With LAK, we obtain for the ordered CdSe₀.₅Te₀.₅ (112̄0) surface (P3m1, no. 156) (8.9 Å thick) a calculated band gap of 2.01 eV.
Calculations on NbWMo₂S₈ (P6̄m2, no. 187) with optB88-vdW yield a calculated band gap of 0.00 eV.
With HSEsol, we obtain for Al₂NP (P3m1, no. 156) a calculated band gap of 0.18 eV.
With r2SCAN0+D4, we obtain for In₂GaAl₂P₅ (R3m, no. 160) a calculated band gap of 2.71 eV.
Calculations on the ordered PbS₀.₅Se₀.₅ (100) surface (P4/nmm, no. 129) (8.5 Å thick) with PBEsol yield a calculated band gap of 1.02 eV. In experiments on bulk PbS0.5Se0.5 (alloy, Fm-3m), the band gap is 0.33 eV (300 K).
Calculations on a 2D sheet of WMoS₂Se₂ (Pm, no. 6) (2-layer-thick film) with r2SCAN+D3(BJ) yield a calculated band gap of 1.29 eV. Experimentally, WMoS2Se2 (alloy, P63/mmc) has an optical gap of 1.74 eV (nanostructure, UV-Vis absorbance).
With HSE06@PBE, we obtain for a 2D sheet of HfSSe (P3m1, no. 156) (2-layer-thick film) a calculated band gap of 1.48 eV.
Calculations on Ba₂SrZr₂Nb₂O₁₂ (R3̄m, no. 166) with LDA yield a calculated band gap of 2.02 eV.
With PBE, we obtain for MnFe₄B₂Si (I4/mcm, no. 140) a calculated band gap of 0.00 eV.
With HSE03, we obtain for rocksalt SnTe (Fm3̄m, no. 225) a calculated band gap of 0.25 eV. As measured, it has a band gap of 0.18 eV (NaCl type, 300 K).
With PBE, we obtain for the YAuGe (112̄0) surface (P6₃mc, no. 186) (4.5 Å thick) a calculated band gap of 0.00 eV. Experiment gives bulk YAuGe (P63mc) a band gap of 0 eV (a metal, no gap).
Calculations on ordered Sn₀.₂Si₀.₃Ge₀.₅ (C2, no. 5) with HSE03 yield a calculated band gap of 0.86 eV.
Calculations on the zincblende GaAs (110) surface (F4̄3m, no. 216) (16.0 Å thick) with HSE06@PBE yield a calculated band gap of 1.48 eV. As measured, bulk GaAs (sphalerite, F-43m) has a band gap of 1.42 eV (298 K).
With PBE0, we obtain for Al₁₀As₂Sb₅P₃ (Pm, no. 6) a calculated band gap of 2.02 eV.
Calculations on Sn₄SiC₄Ge (I4̄, no. 82) with HSE06 yield a calculated band gap of 1.38 eV.
With PBE, we obtain for BaSrScNbO6 (P4/nmm) a calculated band gap of 0.75 eV.